Simulation summary

cubic antiperovskite Sr3GeO [Pm-3m]
functional: r2SCAN
highest Γ-point phonon frequency of the simulation cell: 362.8 cm-1

tetragonal SiO2 [I-4, #82]
functional: r2SCAN
static dielectric constant: 3.6
measured: SiO2 (amorphous): static permittivity 3.9 (298 K)

orthorhombic In2GaBSb2As2 [Pmm2, #25]
functional: PBEsol
remark: without LO-TO splitting
highest-frequency Γ mode without LO–TO splitting: 533 cm-1

trigonal TaVCN [P-3m1, #164]
functional: PET-MAD-S 1.6 (machine-learned potential)
remark: without LO-TO splitting
highest-frequency Γ mode without LO–TO splitting: 649 cm-1

Zr2GeN [P63/mmc]
functional: SevenNet-l3i5 (machine-learned potential)
elastic modulus C44: 77.38 GPa
isotropic Poisson ratio (VRH): 0.342
polycrystalline longitudinal sound velocity: 6.173 km s⁻¹
shear sound speed (polycrystalline): 3.022 km s⁻¹
Debye temperature from elastic constants: 401.8 K

Co2RuSn [Fm-3m]
functional: HSE06
remark: doubtful: the cell is unstable against strain in DFT
G_VRH: 71.11 GPa
Hill Young's modulus E_H: 183.8 GPa
elastic modulus C11: 201.1 GPa
elastic modulus C12: 120.5 GPa
elastic modulus C44: 104.0 GPa
isotropic Poisson ratio (VRH): 0.292

B2 PdCu [Pm-3m], -1.5% biaxial strain in the (111) plane
functional: HISS
volume per atom: 13.2 Å3/atom
measured: unstrained PdCu (Pm-3m): volume 13.34 Å³/atom (diffraction)

La2AgZn3 [Cm]
functional: PBEsol
lowest zone-center optical phonon frequency (negative if imaginary): 59.28 cm-1
e-ph coupling constant: 0.869
mean free path l_e of conduction electrons at room temperature: 2.145 nm

tetragonal WRh2Al [P4/mmm, #123]
functional: HSE06
density of states N(E) averaged over approximately E_F ± 0.2 eV: 0.173 states/eV per atom
average Fermi velocity: 10.39 10⁵ m/s

orthorhombic Ti2PtPd [Cmmm, #65]
functional: MACE-MPA-0 (machine-learned potential)
G_VRH: 53.47 GPa
Hill Young's modulus E_H: 145.7 GPa
isotropic Poisson ratio (VRH): 0.362
polycrystalline longitudinal sound velocity: 4.839 km s⁻¹
shear sound speed (polycrystalline): 2.250 km s⁻¹
Debye temperature from elastic constants: 301.8 K

monoclinic TiMoSi2 [C2/m, #12]
functional: PBEsol
density of states N(E) averaged over approximately E_F ± 0.2 eV: 0.645 states/eV per atom
average Fermi velocity: 4.587 10⁵ m/s
G_VRH: 70.47 GPa
Hill Young's modulus E_H: 186.6 GPa
direction-averaged Drude plasma frequency: 5.683 eV
bulk resistivity × MFP, directional mean: 8.421 10⁻¹⁶ Ω m²

monoclinic In3P2Sb [Cm, #8]
functional: PET-OMAD-S (machine-learned potential)
Debye temperature from elastic constants: 237.2 K

tetragonal RbCl2F [P4/mmm, #123], ε = +1% along [100], all other strain components zero
functional: LDA
total energy per atom referenced to zero strain: 0.008 meV/atom
longitudinal stress in uniaxial tension (+) or compression (−): 0.371 GPa

monoclinic LiAg2NbSeS3 [Cm, #8]
functional: HSE06
theoretical E_gap: 2.34 eV

TaIrGe [F-43m], +1% biaxial strain in the (110) plane
functional: r2SCAN
density ρ: 13.67 g/cm^3
mean nearest-neighbour distance: 2.591 angstrom
shortest Ge–neighbor distance in the first coordination shell: 2.592 angstrom
distance from Ge to its farthest first-shell neighbor: 2.609 angstrom
strain perpendicular to the (110) plane: -0.895 %

tetragonal ordered CdS0.5Se0.25Te0.25 [I-42m, #121]
functional: PBEsol
Debye temperature from elastic constants: 188.9 K